Computed values

* Ca$_2$MgNP [P4/mmm, No. 123]: r²SCAN0+SOC average volume per atom 18.5 Å³ per atom
* Sn$_3$PbS$_3$Se [Pmmm, No. 47]: WC (remark: doubtful: it includes the strain energy of another functional's geometry) E$_{mix}$ (ref. Pb$_4$S$_3$Se and Sn$_4$S$_3$Se, both Pmmm) -0.317 meV per atom
* TiMo$_3$Si$_2$C$_6$ [P3m1, No. 156], +0.75% uniaxial strain along [0001]: HSE average volume per atom 11.9 Å³ per atom
* ordered GeS$_{0.2}$Se$_{0.4}$Te$_{0.4}$ [R3m, No. 160]: HISS (remark: doubtful: it relaxed to a cell whose proportions differ from the given one's by over 8%) electron effective mass 0.22 m₀
* HgSc₂Se₄ [P4̄2m, #111]: B1WC min. optical phonon freq. at Γ (imag. as negative) 25.28 1/cm
* ordered HgSe$_{0.75}$S$_{0.25}$ [Amm2, No. 38]: SG4 (remark: without LO-TO splitting) ω$_{max}$(Γ) 238 1/cm
* Nb$_2$WB$_6$ [R$\bar{3}$m, No. 166]: HISS average volume per atom 8.9 Å³ per atom
* ordered Si$_{0.5}$Ge$_{0.5}$ [P6$_3$/mmc, No. 194]: WC average volume per atom 17.8 Å³ per atom
* ordered NaIn$_{0.5}$Ga$_{0.5}$S$_2$ [I$\bar{4}$, No. 82]: r²SCAN computed minimum vertical band gap 2.837 eV
* Ag$_2$TiSe$_3$ [Imm2, No. 44]: r²SCAN static dielectric constant κ 12.3
* K2YBiSeS3 [Pm]: GGA-PBEsol bulk modulus B$_0$ 42 GPa
* Ga$_2$AlAs$_3$ [P3m1, No. 156], +2.4% biaxial strain in the (0001) plane: GGA-PBEsol average volume per atom 23.6 Å³ per atom
* TaMoS$_3$Te [P3m1, No. 156], +2% biaxial strain in the (0001) plane, other dimensions held: r²SCAN+rVV10 (remark: doubtful: a missing or small moment may come from starting with too little spin, or none) electronic DOS in a window of about ±0.2 eV centered on the Fermi energy 0.556 states/eV per atom, largest atomic spin magnetic moment 0.000 Bohr magnetons
* La2InTe [Cmcm]: LDA electronic DOS in a window of about ±0.2 eV centered on the Fermi energy 0.803 states/eV per atom
* ordered PbGeS$_{0.5}$Te$_{1.5}$ [R3m, No. 160], +2.4% biaxial strain in the (0001) plane: r²SCAN average volume per atom 30.3 Å³ per atom
* ordered Mg$_{0.2}$Cd$_{0.4}$Hg$_{0.4}$Te [Imm2, No. 44]: GGA-PBEsol (remark: without LO-TO splitting) ω$_{max}$(Γ) 262 1/cm
* TiCoPtGa [I-4m2], at 4 GPa: r²SCAN (remark: without LO-TO splitting) ω$_{max}$(Γ) 298 1/cm
* powellite (calcium molybdate), -2% biaxial strain in the (001) plane: GGA-PBEsol average volume per atom 12.5 Å³ per atom [experiment: unstrained CaMoO4 (I41/a): volume 12.98 Å³/atom (diffraction)]
* LiZrPtGa [F$\bar{4}$3m, No. 216]: rSCAN average volume per atom 15.7 Å³ per atom
* Ca$_4$Ga$_6$O$_{13}$ [I$\bar{4}$3m, No. 217]: r²SCAN max. Γ phonon freq. (computed cell) 752.5 1/cm
* Ag$_2$SrO$_2$ [C2/c, No. 15]: OFR2 (remark: doubtful) electron effective mass 0.94 m₀
* Sr2PtCuAs2 [P-6m2]: HSE average volume per atom 23.2 Å³ per atom
* CoNiIr$_4$ [P4/mmm, No. 123]: r²SCAN min. optical phonon freq. at Γ (imag. as negative) 72.75 1/cm
* ordered MgSiAs$_{1.5}$P$_{0.5}$ [C2, No. 5]: r²SCAN harmonic mean of the directional hole effective masses 0.292 m₀, G$_{VRH}$ 33.93 GPa, polycrystalline Young's modulus (Hill) 87.55 GPa, max. Γ phonon freq. (computed cell) 452.7 1/cm, E$_{mix}$ (ref. MgSiP$_2$ and MgSiAs$_2$, both I$\bar{4}$2d) 2.508 meV per atom, Voigt-Reuss-Hill Poisson ratio ν$_{VRH}$ 0.290